DFT results

1. HgFe₂Y₃ (P4/mmm, No. 123): r2SCAN (remark: not the ground state; doubtful: it relaxed to a cell whose proportions differ from the given one's by over 8%) volume 22.7 Å3/atom
2. MgCd3SeTe3 (Pmm2): optPBE-vdW computed bandgap 0.74 eV
3. MgGeSnS3 (P3m1): PET-OMat-S (machine-learned potential) formation energy -0.64 eV per atom
4. RbHgScF6 (P312), -1.2% uniaxial strain along [11-20]: SOGGA11-X computed bandgap 7.72 eV
5. In₂Mg₂S₃Te₂ (P-3m1, No. 164): HLE17 electron effective mass 0.40 m0
6. AgSc₂F₈ (C2/m, No. 12): optB88-vdW formation energy -3.38 eV per atom
7. Zr₂Si (P6₃/mmc, No. 194): PBEsol (remark: doubtful) free-carrier plasma energy in the ab plane 1.879 eV, product of resistivity and electron mean free path in the ab plane 53.74 10⁻¹⁶ Ω m², ρ_0λ along c 18.91 10⁻¹⁶ Ω m²
8. Al₂AuNi (R3m, No. 160): PBEsol B_0 128 GPa
9. Ga₂HfMg (P4/mmm, No. 123): PET-OMAD-S (machine-learned potential) VRH shear modulus G 51.04 GPa, Hill-averaged Young's modulus 126.3 GPa, second-order elastic constant C11 130.6 GPa, second-order elastic constant C12 39.02 GPa, second-order elastic constant C13 58.32 GPa, second-order elastic constant C33 159.6 GPa
10. BaSe₂Te (Cc, No. 9): PBEsol formation energy -0.95 eV per atom
11. CN (Pnnm, No. 58), (010) biaxial strain, ε = -4.5%: PBEsol+D3 (remark: without LO-TO splitting) ω_max(Γ) 1484 1/cm; vs experiment: unstrained CN (Pbca): highest zone-centre phonon 2340 cm⁻¹ (20 K, Raman spectroscopy)
12. HfCu₄Te₄ (I-42m, No. 121): PBEsol volume 23.8 Å3/atom
13. ordered Cd₀.₅Zn₀.₅Te (Pmm2, No. 25): r2SCAN volume 31.8 Å3/atom
14. Ca₄TeSeF₄ (Cmmm, No. 65): HSE06 computed bandgap 2.90 eV
15. WSrRa₂O₆ (C2/m, No. 12): r2SCAN lowest optical phonon frequency at Γ (imaginary shown as negative) 30.34 1/cm, mean high-frequency relative permittivity 4.116, directionally averaged long-wavelength refractive index 2.029
16. Al₃BPAsSb₂ (Amm2, No. 38): PET-OMAD-S (machine-learned potential) (remark: doubtful: the cell is unstable against strain in DFT) VRH shear modulus G 31.67 GPa, Hill-averaged Young's modulus 81.91 GPa, ν_VRH 0.293, estimated Vickers hardness (empirical correlation) 4.782 GPa, polycrystalline longitudinal sound velocity 5.148 km s⁻¹, polycrystalline transverse sound velocity 2.784 km s⁻¹
17. Mg₂GeSiN₄ (I-4, No. 82): PBEsol formation energy -0.95 eV per atom
18. ZnCd₃Te₃S (Pmm2, No. 25): r2SCAN volume 30.7 Å3/atom
19. K₂RbFrOBr₂ (I4mm, No. 107): r2SCAN formation energy -1.69 eV per atom
20. rhombohedral AlLaO₃ (R-3c, No. 167), uniaxial strain ε = +0.8% along [0001]: HSE06 computed bandgap 5.30 eV; vs experiment: unstrained AlLaO3 (R-3c): band gap 5.6 eV (single crystal, optical measurement)
21. In₂Ba₃O₆ (I4/mmm, No. 139), (110) biaxial strain, ε = +2%: r2SCAN computed bandgap 1.26 eV; vs experiment: unstrained In2Ba3O6 (tetragonal, I4/mmm): band gap 2.8 eV (powder)
22. BaMg2Zn2 (I4/mmm): HISS electronic DOS in a window of about ±0.2 eV centered on the Fermi energy 0.616 states/eV per atom
23. monoclinic HfO2 (P21/c), -2.4% uniaxial strain along [100]: PBEsol lowest optical phonon frequency at Γ (imaginary shown as negative) 132.6 1/cm, isotropic average of the lattice thermal conductivity tensor at 300 K 13.73 W/(m·K), κ_l,avg (300 K, no isotope scattering) 13.79 W/(m·K); vs experiment: unstrained HfO2 (monoclinic, P21/c): thermal conductivity 1.14 W/(m K)
24. AuMgRbSe₂ (Cmme, No. 67): PBEsol electron effective mass 0.32 m0